Within r²SCAN, BeO4Te in #82 (+1.8% shear strain between [100] and [001]) (remark: without LO-TO splitting) is found to have a maximum zone-center phonon frequency (no LO-TO splitting) of 845 cm-1.

RuNbN2 in R-3m (on the lattice of CrNbN2) was studied in DFT-LDA, where its nearest-neighbor distance averaged over all atoms equals 2.077 Å and its average nearest-neighbor distance at the 6-coordinate Ru site equals 2.057 Å.

F3MnNa in #221 was studied in r²SCAN (remark: not the ground state), where its total magnetic moment per atom equals 1.0 μB per atom.

When Sn (I41/amd) is measured, the volume is 27.06 Å³/atom (298 K, diffraction). Sn in I-43d was studied in GGA-PBEsol, where its cell volume per atom equals 27 Å³ per atom.

Within optB86b-vdW, Ni2SrTiZn in #38 is found to have a calculated band gap E_g of 0.0 eV.

In experiments on unstrained ScAlO3 (Pnma), the volume is 9.30 Å³/atom (293 K, diffraction). Within MACE-MPA-0+D3(BJ) (machine-learned potential), ScAlO3 in R3c (+2% uniaxial strain along [1-100]) is found to have a cell volume per atom of 10 Å³ per atom.

Al2As8B5Sc in #8 was studied in PET-OMAD-S (machine-learned potential), where its formation enthalpy equals 0.0 eV atom⁻¹.

Within GGA-PBE, MoN2O2Pr2 in #187 (at 2.5 GPa) is found to have an electronic DOS in a window of about ±0.2 eV centered on the Fermi energy of 1.844 states/eV per atom and a maximum spin magnetic moment on a single atom of 1.864 Bohr magnetons.

Experimentally, ZnO (F-43m) has a band gap of 3.27 eV (zinc blende). Within RPBE, ZnO in F-43m is found to have a calculated minimum direct band gap of 0.659 eV.

Within DFT-LDA, GaGe2ScTe5 in #156 is found to have an electronic DOS in a window of about ±0.2 eV centered on the Fermi energy of 0.342 states/eV per atom.

Within GGA-PBEsol, CoMnNi3Pd3 in #115 (-2% uniaxial strain along [001]) is found to have a total magnetic moment per atom of 1.1 μB per atom.

Within PET-OMAD-S (machine-learned potential), N3Ta5W in #8 (-2% biaxial strain in the (100) plane) is found to have a cell volume per atom of 13 Å³ per atom.

In experiments on GaP (F-43m), the volume is 20.24 Å³/atom (diffraction). GaP was studied in r²SCAN, where its cell volume per atom equals 20 Å³ per atom.

Within SCAN, BaCaO8W2 in #82 (at 5 GPa) (remark: doubtful) is found to have a harmonic mean of the directional hole effective masses of 1.918 m₀.

Within r²SCAN, CHf4N3 in #12 (C2/m order with 42% unlike pairs) is found to have a cell volume per atom of 12 Å³ per atom.

When F3Lu (Pnma) is measured, the static permittivity is 9.093 (along a, 295 K, polarized infrared reflectance). F3Lu in #221 was studied in GGA-PBE, where its ε_s equals 6.

CuPb3Zr5 in #193 (+1% biaxial strain in the (10-10) plane) was studied in PET-MAD-S 1.6 (machine-learned potential), where its cell volume per atom equals 22 Å³ per atom.

Within DFT-LDA, Ti2IrCo2Al in Amm2 (+1.5% biaxial strain in the (100) plane) is found to have an electronic DOS in a window of about ±0.2 eV centered on the Fermi energy of 0.754 states/eV per atom.

Experiment gives unstrained Ta2O5 (Amm2) a band gap of 4.0 eV (powder, diffuse reflectance). Within HSE06@PBE, Ta2O5 in Cmmm (+2% uniaxial strain along [010], other dimensions held) is found to have a calculated minimum direct band gap of 4.577 eV.

Ta3V8W in #160 (+2.4% biaxial strain in the (0001) plane, other dimensions held) was studied in PET-OMat-S (machine-learned potential), where its E_strain equals 22.55 meV atom⁻¹ and its mean in-plane normal stress in the tension-positive convention equals 9.601 GPa.

Experimentally, SnO2 (P42/mnm) has an electron mass of 0.3 m_e (density-of-states). anatase-type SnO2 in I41/amd was studied in GGA-PBE, where its conduction-band effective mass equals 0.20 m₀.

Experiment gives AsIn (wurtzite, P63mc) a band gap of 0.48 eV (nanostructure, 10 K, polarized photocurrent spectroscopy). Within HSE, wurtzite AsIn in #186 is found to have a calculated minimum direct band gap of 0.234 eV.

AlGa3InSb5 in #44 was studied in SevenNet-0 (machine-learned potential), where its cell volume per atom equals 31 Å³ per atom.

In2N4ScY in #25 (-0.8% uniaxial strain along [100]) was studied in HSE, where its calculated minimum direct band gap equals 2.518 eV.

Within PBE+D3(BJ), Al4Te2SeS in P3m1 (at 2 GPa) (remark: without LO-TO splitting) is found to have a maximum zone-center phonon frequency (no LO-TO splitting) of 470 cm-1.

Ti3AlN4 in P3m1 was studied in WC (remark: doubtful: it includes the strain energy of another functional's geometry), where its formation enthalpy equals -1.6 eV atom⁻¹.

HfN3VW in #156 (at 4.5 GPa) was studied in MACE-MPA-0 (machine-learned potential), where its cell volume per atom equals 10 Å³ per atom.

Within SevenNet-l3i5 (machine-learned potential), Co3Cu2Ni3 in #115 is found to have a softest optical mode frequency at q = 0 (negative if unstable) of 137.4 cm-1.

Within GGA-PBEsol, Fe2LaO6Pb in #155 is found to have an electronic DOS in a window of about ±0.2 eV centered on the Fermi energy of 0.366 states/eV per atom, a spin polarization ratio near the Fermi energy of -51.59 % and a maximum spin magnetic moment on a single atom of 2.695 Bohr magnetons.

A sheet of HfSe6Sr was studied in r²SCAN (remark: doubtful), where its workfunction equals 4.9 eV.

Within MACE-MPA-0 (machine-learned potential), GeNiPtSi in #26 (+1.5% shear strain between [001] and [100]) is found to have an E_strain of 0.790 meV atom⁻¹ and a τ_shear of 1.166 GPa.

C2NbSc in #166 (+1% biaxial strain in the (0001) plane, other dimensions held) was studied in AM05, where its density of states at the Fermi level equals 0.166 states/eV per atom and its mean Fermi velocity ⟨v_F⟩ equals 5.290 10⁵ m/s.